Simulation summary

Q: What does DFT-PBEsol give for the point defect Au_Pt in PdPtGe4 (#166) (1 out of 4)?
A: The density of states within about 0.4 eV of the Fermi level is 0.452 states/eV per atom.

Q: What does r2SCAN+SOC give for Se substituting for S (next to 3 W) in a sheet of TaW2SnS8 (1 in 32)?
A: The density of states within about 0.4 eV of the Fermi level is 0.267 states/eV per atom.

Q: What does DFT-PBEsol give for NiPdCo3 (#63)?
A: The density of states within about 0.4 eV of the Fermi level is 0.994 states/eV per atom, the spin polarisation near the Fermi level is -59.10 % and the largest spin moment on one atom is 1.801 μB.

Task: estimate the OFR2 result for RhZrGe (010) (#62) (thickness t = 8.0 Å).
Answer: density of states within about 0.2 eV of the Fermi level 0.640 states/eV per atom

Task: estimate the DFT-HSE06 result for the point defect V_As^{0} in GaY4AsS2 (#10) (pure-element reservoirs, 32-atom supercell) (remark: doubtful: it includes the strain energy of another functional's geometry).
Answer: formation energy 3.73 eV

Q: What does HISS give for SnCdS2 (10-10) (#186) (thickness t = 14.1 Å) (remark: doubtful: the cells may differ in a second way, such as a distortion that only some of them made, so their differences needn't come from the stated change)?
A: The calculated smallest direct gap is 1.980 eV.

Task: estimate the DFT-PBEsol result for Cu substituting for Ni in ZrFeNi4 (F-43m) (1 in 16).
Answer: density of states within about 0.4 eV of the Fermi level 1.107 states/eV per atom, spin polarisation near the Fermi level -58.52 %, net spin moment of the cell 14.38 μB and largest spin moment on one atom 2.796 μB

Q: What does SevenNet-0 (machine-learned potential) give for Zn2PdAgBa (#22) (remark: doubtful)?
A: The volume is 23.2 Å³ per atom.

Q: What does r2SCAN+D3(BJ)-ATM give for the point defect W_Ti in antiferrodistortive TiSrO3 (1 out of 8)?
A: The substitution energy is 3.86 eV.

Task: estimate the DFT-r2SCAN result for ordered In1.5Al0.5NAs (#6).
Answer: lattice constant a 6.611 Å, lattice constant b 3.813 Å and lattice constant c 12.61 Å

Task: estimate the PBEsol+D3(BJ) result for CuHg2GaS4 (I-42m) (remark: doubtful: it includes the strain energy of another functional's geometry).
Answer: formation energy -0.44 eV per atom

Q: What does HISS give for scheelite VScO4 (101) (thickness t = 13.2 Å)?
A: The calculated band gap is 4.93 eV.
Measurements on bulk VScO4 (I41/amd) find an optical gap of 3.49 eV (77 K, lowest band of the luminescence excitation spectrum).

Q: What does DFT (LDA) give for Si4C3Ge (#26) (remark: doubtful: it includes the strain energy of another functional's geometry)?
A: The formation energy is 0.05 eV per atom.

Task: estimate the DFT-PBEsol result for a neutral P vacancy in Y8GeP3S4 (R-3m) (32-atom cell, from the pure elements).
Answer: formation energy 3.87 eV

Q: What does DFT-r2SCAN give for the point defect Pd_Ni in HNiOF (#160) (1 out of 7) (remark: doubtful: the run may have ended in a false, metastable or unconverged electronic or spin state)?
A: The substitution energy is 2.56 eV.

Q: What does DFT-r2SCAN give for PdPt4Ru (110) (#123) (thickness t = 3.9 Å)?
A: The surface energy is 2.19 J/m².

Q: What does r2SCAN+SOC give for AlCuW (11-20) (#151) (thickness t = 8.8 Å)?
A: The work function is 4.45 eV.

Q: What does DFT-r2SCAN give for the point defect C_i^{0} in AlLaGe (#187) (pure-element reservoirs, 24-atom supercell) (remark: doubtful: it includes the strain energy of another functional's geometry)?
A: The formation energy is 1.25 eV.

Task: estimate the DFT-r2SCAN result for the point defect Y_i^{0} in Pd4YP2 (#136) (28-atom supercell).
Answer: largest shift of a host atom 1.382 Å

Task: estimate the r2SCAN+rVV10 result for Al5Ni4Ti (110) (#123) (thickness t = 8.0 Å).
Answer: calculated band gap 0.00 eV

Q: What does r2SCAN+D3(BJ)-ATM give for the point defect P_Sn in 1T-SnSe2 (1 out of 9)?
A: The calculated widest gap near the Fermi level is 0.220 eV and the calculated gap between filled and empty levels is 0.000 eV.
Measurements on undoped SnSe2 (CdI2 type, P-3m1) find a band gap of 1.03 eV (single crystal, 77 K, indirect, forbidden transitions, phonon energy ignored, optical absorption edge).

Task: estimate the HSEsol result for the point defect Sc_Sr^{0} in RuScSr2O6 (#148) (30-atom supercell) (remark: not the ground state).
Answer: calculated gap between filled and empty levels 0.000 eV, net spin moment of the cell 8 μB and largest spin moment on one atom 1.708 μB

Task: estimate the DFT-r2SCAN result for Zr4Hf2CO2 (#12).
Answer: volume 16.0 Å³ per atom

Task: estimate the DFT-PBEsol result for ordered ScZr0.75Ti0.25Co2 (#221) (remark: doubtful).
Answer: density of states within about 0.4 eV of the Fermi level 0.861 states/eV per atom, spin polarisation near the Fermi level 1.33 % and largest spin moment on one atom 0.259 μB